First-principles data

beta-Si<sub>3</sub>N<sub>4</sub> (started as P63) was studied in PBEsol+D3, where its average volume per atom equals 10.5 Å³ per atom. As measured, it has a volume of 10.40 Å³/atom (295 K, diffraction). ordered In<sub>1.25</sub>Ga<sub>0.75</sub>O<sub>3</sub> in P1 (+1% biaxial strain in the (001) plane) was studied in PBE (remark: doubtful), where its hole effective mass (harmonic mean over directions) equals 3.175 m0. Within MEAM (force field), MnFe2Ni3 in C2/m (-2% uniaxial strain along [100]) is found to have an energy difference ΔE with respect to the unstrained lattice of 2.827 meV/atom and an axial stress under uniaxial loading (tensile positive) of -3.895 GPa. Within PBEsol, Hf3Zr2C5 in R-3m (+5.4% shear strain between [0001] and [1-100]) is found to have a calculated electronic band gap of 0.00 eV. Within PBE, beta-SrCN<sub>2</sub> in R-3m is found to have an electron effective mass of 0.59 m0. Within r2SCAN, LiLuCrO<sub>4</sub> in P4/nmm is found to have a largest single-site spin moment (m<sub>max</sub>) of 2.060 μ_B. Within PBEsol, NaTaN<sub>2</sub> in R-3m (+3% biaxial strain in the (0001) plane) is found to have a lattice constant a of 3.205 Å, a c lattice constant of 16.73 Å, a calculated density of 7.769 g/cc, a mean nearest-neighbor separation of 2.231 Å, a shortest Ta–X distance (X in the first shell) of 2.130 Å and a distance from Ta to its farthest first-shell neighbor of 2.130 Å. Experimentally, unstrained NaTaN2 (R-3m) has a = 3.13, c = 17.013 Å (293 K, powder X-ray diffraction). Within LDA, VTaGe4 in Pmc21 is found to have an E<sub>f</sub> of -0.18 eV/atom. Within PBEsol, Ta<sub>6</sub>NbC<sub>7</sub> in R-3m (at 12 GPa) is found to have an average volume per atom of 10.6 Å³ per atom. Within MACE-MPA-0 (machine-learned potential), Cs<sub>5</sub>Sr<sub>2</sub>As<sub>3</sub> in I4/mmm is found to have a lowest zone-centre optic mode frequency (negative when imaginary) of 29.80 cm⁻¹. K<sub>2</sub>ZnZrSe<sub>4</sub> in F-43m was studied in HSE06@PBE, where its calculated electronic band gap equals 2.01 eV. Within PBE, GaVGe<sub>2</sub> in P6<sub>3</sub>mc is found to have an average DOS within approximately ±0.2 eV of the Fermi level of 0.658 states/eV per atom. Within WC, WRe<sub>2</sub>O<sub>9</sub> in P4/mmm (remark: doubtful: it includes the strain energy of another functional's geometry) is found to have an E<sub>f</sub> of -1.88 eV/atom. Within r2SCAN, Ag<sub>2</sub>PdO<sub>2</sub> in Immm (at 8 GPa) (remark: without LO-TO splitting) is found to have a highest optical phonon frequency at Γ of 495 cm⁻¹. Within PBEsol, L12 Fe<sub>3</sub>Al in Pm-3m is found to have a total magnetic moment per atom of 1.69 μB/atom. As measured, Fe3Al (Fm-3m) has a saturation moment per atom of 1.3 μB. Ga5InN6 in P3m1 (+1% biaxial strain in the (0001) plane) was studied in HSE06@PBE, where its calculated minimum direct band gap equals 1.950 eV. CaTi2O4 in Cmcm was studied in PBEsol+U, where its average DOS within approximately ±0.4 eV of the Fermi level equals 0.366 states/eV per atom. Within PBEsol, Pt3Al7 in Im-3m is found to have a calculated electronic band gap of 0.00 eV. Within PBE, Ni<sub>2</sub>RhAl<sub>3</sub> in P4/mmm is found to have a c<sub>33</sub> of 222.8 GPa, a c<sub>44</sub> of 111.2 GPa, a ħω_p (directional average) of 5.707 eV, an in-plane Drude plasma frequency of 5.700 eV, an ω<sub>p</sub> ∥ c of 5.720 eV and a directionally averaged resistivity–mean free path product of 10.15 10⁻¹⁶ Ω m². Within r2SCAN+D3(BJ), Pt<sub>2</sub>S<sub>2</sub>SeTe in C2/m is found to have a calculated electronic band gap of 0.00 eV. Na<sub>4</sub>Li<sub>2</sub>FeO<sub>4</sub> in P4<sub>2</sub>/nmc was studied in r2SCAN, where its largest single-site spin moment (m<sub>max</sub>) equals 3.600 μ_B. Within PBE+D3, tetragonal BiOBr in P4/nmm is found to have an average volume per atom of 21.4 Å³ per atom. As measured, it has a volume of 20.64 Å³/atom (diffraction). Pb4S2SeTe in P2/m (-1.5% biaxial strain in the (001) plane, other dimensions held) was studied in PBE, where its energy difference ΔE with respect to the unstrained lattice equals 4.765 meV/atom and its average in-plane stress (tensile positive) equals -1.709 GPa. Within mBJ, Ag<sub>2</sub>GaAlO<sub>4</sub> in C2/m (at 10 GPa) is found to have a hole effective mass (harmonic mean over directions) of 1.259 m0. Within HSE06@PBE, ilmenite LiNbO<sub>3</sub> is found to have a calculated electronic band gap of 5.90 eV. Experimentally, LiNbO3 (R3c) has an optical gap of 3.83 eV (optical absorption). WMoTe4 in P-6m2 was studied in LDA (remark: doubtful: it includes the strain energy of another functional's geometry), where its E − E(P-3m1 ordering) equals 0.793 meV/atom. Within PBE, a sheet of SnGeSe2 (+1.6% uniaxial strain in its plane, at right angles to a shortest lattice vector) is found to have an energy difference ΔE with respect to the unstrained lattice of 0.283 meV/atom and a uniaxial stress as force per unit width (positive for tension) of 0.154 N/m. InAlO3 in R-3 was studied in PBEsol, where its E<sub>f</sub> equals -2.36 eV/atom. Within PBEsol, ScPb3B3 in R3m is found to have an average DOS within approximately ±0.2 eV of the Fermi level of 0.617 states/eV per atom. Within vdW-DF-C09, IrO2 in P42/mnm (-0.75% biaxial strain in the (001) plane) is found to have an average DOS within approximately ±0.2 eV of the Fermi level of 0.464 states/eV per atom, an energy difference ΔE with respect to the unstrained lattice of 1.805 meV/atom and an average in-plane stress (tensile positive) of -3.809 GPa. Al<sub>2</sub>InGaO<sub>6</sub> in P-6m2 was studied in SevenNet-0+D3(BJ) (machine-learned potential), where its E<sub>f</sub> equals -2.11 eV/atom. Within PBE+D3(BJ), CdI2-type PtSe<sub>2</sub> (-2.25% biaxial strain in the (0001) plane, other dimensions held) (remark: without LO-TO splitting) is found to have a highest optical phonon frequency at Γ of 224 cm⁻¹.